First-principles data

Compound  Space group  Theory  Remark  Result  experiment
NbTe4Br  P-1  HSE06  -  calculated min. direct gap 1.14 eV; density ρ 5.48 g/cm3; decomposition energy (negative if stable) 22 meV per atom  -
Mg2Si2As3P  C2  HSE06  -  calculated min. direct gap 1.80 eV  -
MgSnAsP  Cc  HSE06  -  calculated min. direct gap 1.64 eV; calculated SOC-corrected band gap 1.59 eV  -
MgBe2Se3  Cmc21  HSE06  -  calculated min. direct gap 4.47 eV  -
cristobalite-type BPO4  I-4  r2SCAN  -  calculated min. direct gap 8.47 eV  -
Be5Te3Se2  I-4m2  HSE06  -  calculated min. direct gap 2.71 eV  -
CuTaS3  Pnma  HSE06  -  calculated min. direct gap 1.18 eV  optical gap = 1.0 eV (roughly, at an unstated temperature, by diffuse reflectance, on a powder)
AgCu2AsS4  Pmn2_1  HSE06  -  calculated min. direct gap 1.55 eV; calculated SOC-corrected band gap 1.54 eV; density ρ 4.59 g/cm3; decomposition energy (negative if stable) -1 meV per atom  -
hexagonal K3Sb  -  HSE06+D3  -  calculated min. direct gap 1.12 eV; density ρ 2.52 g/cm3; decomposition energy (negative if stable) 25 meV per atom  band gap = 1.1 eV (α), density = 2.35 g/cm³ (hexagonal, calculated density)
CaWO4  I41/a  HSE06  -  calculated min. direct gap 5.71 eV; calculated SOC-corrected band gap 5.67 eV  -
ScB3O6  C2  r2SCANh  -  calculated min. direct gap 6.13 eV; density ρ 2.52 g/cm3; decomposition energy (negative if stable) 43 meV per atom  -
MgGa2SnN4  Pc  HSE06  -  calculated min. direct gap 2.59 eV  -
Mg3Se2S  Cc  HSE06  -  calculated min. direct gap 3.85 eV; calculated SOC-corrected band gap 3.75 eV  -
LaGaTe2  P2_1/m  HSE06  -  calculated min. direct gap 1.60 eV; calculated SOC-corrected band gap 1.47 eV  -
Ra2ZrS4  I4/mmm  HSE06  -  calculated min. direct gap 1.56 eV  -
NbSe2Br2  P-1  HSE06  -  calculated min. direct gap 1.91 eV  -
Gd2O3  Ia-3  r2SCAN  -  calculated min. direct gap 3.95 eV  Gd2O3 (C2/m): optical gap = 5.1 eV (roughly, at an unstated temperature, by electron energy-loss spectroscopy, on a thinned polycrystal)
Li2ZrTeO6  R3  HSE06  -  calculated min. direct gap 5.21 eV; calculated SOC-corrected band gap 4.87 eV  band gap = 4.06 eV
AlGeTe  R-3m  HSE06  -  calculated min. direct gap 1.28 eV  -
PdSeO4  C2/c  HSE06  -  calculated min. direct gap 3.46 eV  -
Dy4Te3S4  C2/m  HSE06  4f levels left out  calculated min. direct gap 2.10 eV  -
LiHgBr3  Pnma  HSE06  -  calculated min. direct gap 3.12 eV  -
RhNbO4  C2/m  HSE06  -  calculated min. direct gap 2.55 eV; calculated SOC-corrected band gap 2.57 eV  -
MgCdSe2  Pmn21  HSE06  -  calculated min. direct gap 2.40 eV; calculated SOC-corrected band gap 2.31 eV  -
KZn4P3  R-3m  HSE06  -  calculated min. direct gap 1.42 eV  -
RbLiMnTe2  I-4m2  HSE06  -  calculated min. direct gap 3.07 eV  -
NaCdSbS3  C2/c  HSE06  -  calculated min. direct gap 2.61 eV; calculated SOC-corrected band gap 2.38 eV  -
Sr4CaO5  C2/m  r2SCAN0  -  calculated min. direct gap 6.05 eV; density ρ 4.80 g/cm3; decomposition energy (negative if stable) 19 meV per atom  -
MnAl2O4 spinel  -  HSE06  -  calculated min. direct gap 4.59 eV  -
SnBr2  Pnma  HSE06  -  calculated min. direct gap 3.12 eV  band gap = 3.4 eV (powder, 300 K, diffuse reflectance)
In3GaN4  Cm  HSE06  -  calculated min. direct gap 1.01 eV  -
SrLu2S4  Pnma  HSE06  -  calculated min. direct gap 2.67 eV  -